LiBS₂ (lithium metathioborate) (R3m), pressure: 8 GPa by PBE0@PBE => calculated bandgap 2.38 eV
Al₂CO (aluminium monoxycarbide) (P6̄m2) by SCAN => calculated smallest direct gap 2.412 eV
fct iron platinum, (001) biaxial strain, ε = -1.6% by WC => atomic volume 13.3 Å^3/atom; vs lab value: unstrained FePt (P4/mmm): volume 13.80 Å³/atom (diffraction)
MgHfN₂ (I4̄2d) by MACE-MPA-0 (machine-learned potential) => formation energy per atom -1.36 eV atom⁻¹